r²SCAN gives TlY2F7 (space group Pmmn) a formation energy of -3.95 eV/atom.
HSE (33% exact exchange) defect energies in mass action gives GaSb containing 10^19.3 Zn atoms/cm³, grown at 525 °C and anion richness 0.5 (0 = anion-poor, 1 = anion-rich) (remark: in holes, at the solubility limit) a base-10 logarithm of the doping limit per cm³ of 20.37.
r²SCAN gives Li2PbZrF8 (space group I-4, no. 82) an ion-clamped dielectric constant (r²SCAN) of 2.57.
r²SCAN gives BaOs2AsP (space group P4/mmm, no. 123) a mean atomic volume of 20.9 Å³/atom.
r2SCAN+rVV10 predicts that BaGaSi (space group P-6m2, no. 187) has a formation energy of -0.57 eV/atom.
PBEsol interface line-up with HSE06 oxide band edges gives the TiC/HfO2 (1.9 nm)/SiO2 (0.7 nm) stack with 1 Ti in the cap plane, 3 N in the O plane and 4 Al in the contact plane an effective metal work function of 4.68 eV.
HSE06+D3 gives GaOCl (space group P4/nmm, no. 129) a formation energy of -1.22 eV/atom.
Our DFT code (PBEsol) gives Si: silicon with 2 Cu and 1 H added, in charge state −1, structure 1ca88a an E_rel (start = 0) of -0.31 eV.
r²SCAN gives the (11-20) surface plane of Pt3P2 (space group P6/mmm, no. 191) a surface energy γ of 0.07 J/m2.
r2SCAN+D4 predicts that CdBr2 (space group R-3m, no. 166) has a net spin moment of 0.00 Bohr magnetons per atom.
Our DFT code (r2SCAN, Freysoldt) predicts that a 3-fold coordinated fluorine atom in a 3 nm HfO2 dielectric (1.45 nm SiO2 underlayer, −0.2 V dipole) has an E_bind of 0.000 eV, a log10 Vt shift (mV) of -0.452, a log₁₀ of the gate current density Jg in A/cm² of -4.06 and a log10 RTS noise [µV] of 2.27.
r²SCAN gives Al2O3: α-Al2O3 with 1 C, 1 N and 1 O added, and 2 Al removed, in charge state −1, structure 50b215 an E_rel (start = 0) of -2.56 eV.
r2SCAN+rVV10 predicts that CaSn2P2 (space group R-3m, no. 166) has a net spin moment of 0.00 Bohr magnetons per atom.
r²SCAN gives ThCoSi3 (space group I4mm, no. 107) a density of 7.63 g/cm³, a signed distance to the hull of all other phases (positive above) of -19 meV/atom, an atomisation energy per atom of 5.57 eV/atom and a total DOS at the Fermi energy of 0.31 per eV per atom.
r²SCAN predicts that PdCuZn2 (space group Pmmn, no. 59) has a density of 9.40 g/cm³, a signed distance to the hull of all other phases (positive above) of 21 meV/atom, an atomisation energy per atom of 3.07 eV/atom and a total DOS at the Fermi energy of 0.31 per eV per atom.
r2SCAN+rVV10 predicts that the (001) surface plane of Ba4Ge4H (space group P21/m, no. 11) has a work function Φ of 1.93 eV.
DD-r2SCANH with spin-orbit coupling gives LaOBr (space group P4/nmm, no. 129) an Eg^dir − Eg (DD-r2SCANH) of 0.00 eV.
r2SCAN+rVV10 gives AgTe3 (space group P4/mmm, no. 123) a mean atomic volume of 28.2 Å³/atom. In the lab, AgTe3 (R3m) shows a volume of 28.44 Å³/atom (diffraction).
r²SCAN predicts that W2B (space group I4/mcm, no. 140) has a mean atomic volume of 12.3 Å³/atom. As measured, it has a volume of 12.26 Å³/atom (diffraction).
r2SCAN with independent particles and HSE06's gap, at 589 nm predicts that YAlO3 (space group R-3c, no. 167) (gap: HSE06, wavelength: 589, thickness: 500) has a real part of the refractive index at 589 nm (provided the direct gap exceeds the photon energy) of 1.95 and a Δn at 589 nm (for hν < direct Eg) of 0.046.
HSE06+D3 gives PbHg3Si2F18 (space group P-3, no. 147) a formation energy of -2.35 eV/atom.
VASP (PBE, full mesh) gives the O–Ge complex in the 3 µm Si layer doped at 1.5×10¹⁴ cm⁻³ a depth of the last level below the conduction band edge of 0.270 eV and a log10 of the dark current density of -18.8 A/cm².
HSE06 defect energies in mass action predicts that InSe containing 10^15.3 Zn atoms/cm³, grown at 370 °C and anion richness 1 (0 = anion-poor, 1 = anion-rich) has a log₁₀ of the free-hole density nh in cm⁻³ of 15.13, a log₁₀(compensating charge density/cm⁻³) of 12.28 and a supersaturation (μ − μ_sat) of 0.120 eV.
r²SCAN predicts that Sr3Be4N4Te (space group P4/nbm, no. 125) has a calculated Eg (direct) of 1.97 eV.
r²SCAN predicts that Eu2PaO4Cl (space group P4/mmm) has a mean atomic volume of 16.9 Å³/atom.
Quantum ESPRESSO (PBE, equivalent core) gives the Si–Si dimer with its dangling bonds capped by Cl (left) and F (right) a Si 2p chemical shift for the right-hand atom of 1.01 eV.
GGA-PBE gives the TaC electrode on a bilayer dielectric of 2.5-nm-thick HfO2 and 0.5-nm-thick SiO2 with 3 carbon atom(s) in the oxygen plane and 2 tungsten atom(s) in the contact plane a W_sep of 8.43 J/m2.
drift-diffusion with HSE06 capture coefficients and radiative matrix elements predicts that the Ca defect in Ga24In12N36 (layer thickness 10 nm) has a log₁₀ η_IQE (J = 10 A/cm²) of 1.92 %.
r2SCAN+rVV10 predicts that tetragonal CsN3 (space group I4/mcm) has a mean atomic volume of 21.0 Å³/atom.
r²SCAN predicts that MoFeP (space group Pnma, no. 62) has a mean atomic volume of 11.9 Å³/atom.
r²SCAN predicts that the (321) surface of Be4P6N12S (space group I-43m) (remark: may be polar) has a surface energy γ of 2.11 J/m2.
r²SCAN predicts that Gd3Ni2B2N3 (space group I4/mmm, no. 139) has a formation energy of -1.27 eV/atom.